Formula & Space group & Method & Volume [Å³ per atom] & expt. \\
\hline
monoclinic YLiO$_2$ & - & r²SCAN & 13.0 & volume 12.87 Å³/atom (diffraction) \\
AlCa$_3$Sb$_3$ & Pnma, orthorhombic & r²SCAN & 29.7 & - \\
Sm$_2$O$_2$Se & P$\bar{3}$m1, trigonal & r²SCAN & 18.6 & volume 18.36 Å³/atom (diffraction) \\
MoTi$_4$N$_4$ & I4/m, tetragonal & r²SCAN & 10.4 & - \\
Tl-1201 (TlSr2CuO5) & P4/mmm & r²SCAN & 13.6 & - \\
Ga$_3$Mn$_2$ & P$\bar{3}$m1, trigonal & r²SCAN & 16.0 & - \\
AlHf$_2$Si$_2$ & P4/mbm, tetragonal & r²SCAN & 16.6 & - \\
AlReGe & P4/nmm, tetragonal & r²SCAN & 14.3 & - \\